Simulation summary

BeP2 (space group I41/amd); PBE; average volume per atom 16 Å3/atom
BaSrFeO₄ (space group Aea2, #41); r2SCAN+U; maximum local magnetic moment 3.39 μB; magnetization 0.47 T; lowest energy among non-FM spin configurations, referenced to FM 1 meV per magnetic atom
NaSrN (space group P42/mmc); r²SCAN; theoretical density 3.23 g/cm³; formation energy with respect to competing phases 243 meV per atom; cohesive energy 2.76 eV atom⁻¹
VTcBr₆ (space group P31m, #157); r2SCAN+U+rVV10; average volume per atom 28 Å3/atom
Bi4Ge3O12 (space group I-43d); HSE06; calculated bandgap energy 5.0 eV [lab value: band gap 4.1 eV (eulytite, 298 K, approximate value)]
SmMnCoSiC (space group C2/m); PBEsol+Gutzwiller (remark: 4f moments left out); DFT+Gutzwiller mass renormalization 1.18; T-linear electronic heat capacity coefficient per formula unit within the Gutzwiller approximation (GA) 14.9 mJ/(mol K²); √⟨m_z²⟩ on the most magnetic site (DFT+Gutzwiller) 1.92 μB
Mn₄SiSe₂ (space group I4/mmm, #139); r²SCAN; theoretical density 4.53 g/cm³; formation energy with respect to competing phases 122 meV per atom; cohesive energy 3.79 eV atom⁻¹
Na₂Mn₅Cl₁₂ (space group C2/m, #12); r2SCAN+U+rVV10; enthalpy of formation -1.7 eV atom⁻¹
NaRu₂O₄ (space group P-1, #2); r2SCAN+rVV10; enthalpy of formation -1.3 eV atom⁻¹
alpha-Zn3(PO4)2 (space group C2/c); r²SCAN; average volume per atom 13 Å3/atom [lab value: volume 12.80 Å³/atom (diffraction)]
eta-MgZn₂ (space group P6₃/mmc, #194), compare: elements; RPBE; RPBE equilibrium volume 17.37 Å3/atom; E_form (GGA-RPBE) -0.132 eV atom⁻¹ [lab value: volume 16.23 Å³/atom (diffraction), formation enthalpy -32.7 kJ/mol (298 K, tin solution calorimetry)]
BaPd2Ag3 (space group P6/mmm); r²SCAN; enthalpy of formation -0.3 eV atom⁻¹
LiTaN₂ (space group P-3m1, #164); PET-MAD, harmonic (on a structure that the potential relaxed and DFT didn't); wavenumber of the lowest-lying q = 0 optical phonon computed with an ML potential (negative for an unstable mode) -182 cm-1; highest zone-centre mode wavenumber from an ML force field neglecting LO/TO splitting 834 cm-1; phonon ω_min over cell-doubling q (ML potential, < 0 if imaginary) -180 cm-1; MLIP minimum phonon frequency ω_min (negative if imaginary, otherwise 0) -182 cm-1; MLIP maximum phonon frequency 835 cm-1
magnesium oxalate (space group P2₁/c, #14); PBE; enthalpy of formation -1.7 eV atom⁻¹ [lab value: MgC2O4 (phase not stated): formation enthalpy -1269 kJ/mol, or -1.8789 eV/atom (298 K)]
Li2MgS2 (space group R3m); r2SCANh; calculated E_g^dir 4.82 eV; theoretical density 1.80 g/cm³; formation energy with respect to competing phases 37 meV per atom
Cs₂PbMo₂O₈ (space group P-3m1, #164); r²SCAN; theoretical density 4.93 g/cm³; cohesive energy 5.02 eV atom⁻¹
rhombohedral mercury titanate (space group R3c, #161); r²SCAN; average volume per atom 12 Å3/atom
thallium vanadium sulfide (space group I-43m, #217); HSE06, on the structure from r2SCAN+rVV10; ion-clamped dielectric constant from the HSE06 hybrid functional 7.13
RbAlSi3O8 (space group Cc); r²SCAN; average volume per atom 17 Å3/atom
MgAlCrO₄ (space group P4₁22, #91); r2SCAN+U; maximum local magnetic moment 2.42 μB; magnetization 0.00 T; lowest energy among non-FM spin configurations, referenced to FM -27 meV per magnetic atom
LaRhAsO (space group P4/nmm, #129); PBE; enthalpy of formation -2.0 eV atom⁻¹
Li2ZnO2 (space group P21/c); HSE06; calculated bandgap energy 4.4 eV
Sr₂LuTaO₆ (space group R-3, #148); r²SCAN; calculated bandgap energy 4.2 eV
antimony(III) oxyfluoride (space group P2₁/c, #14); PBE; calculated E_g^dir 3.74 eV